Computed values

Experimentally, unstrained AuIn2 (Fm-3m) has a volume of 22.91 Å³/atom (diffraction). Within PET-MAD-S 1.6 (machine-learned potential), AuIn$_{2}$ (space group Pnma) (-1% (010) biaxial strain) is found to have a volume per atom of 22.4 Å3/atom. Within PBEsol, CrHfF$_{6}$ (space group I4/mmm) (ferromagnetic order) is found to have a maximum atom-resolved spin moment of 3.692 μB. Within rMGGAC, TaNi$_{5}$Al$_{4}$ (space group P4/mmm) is found to have a density of electronic states g(E) within roughly 0.2 eV on either side of the Fermi level of 0.529 states/eV per atom. Within optPBE-vdW, GdScSi (space group I4/mmm) is found to have a density of electronic states g(E) within roughly 0.2 eV on either side of the Fermi level of 0.836 states/eV per atom, a spin polarisation of the electronic states near the Fermi level of 12.05 % and a maximum atom-resolved spin moment of 6.974 μB.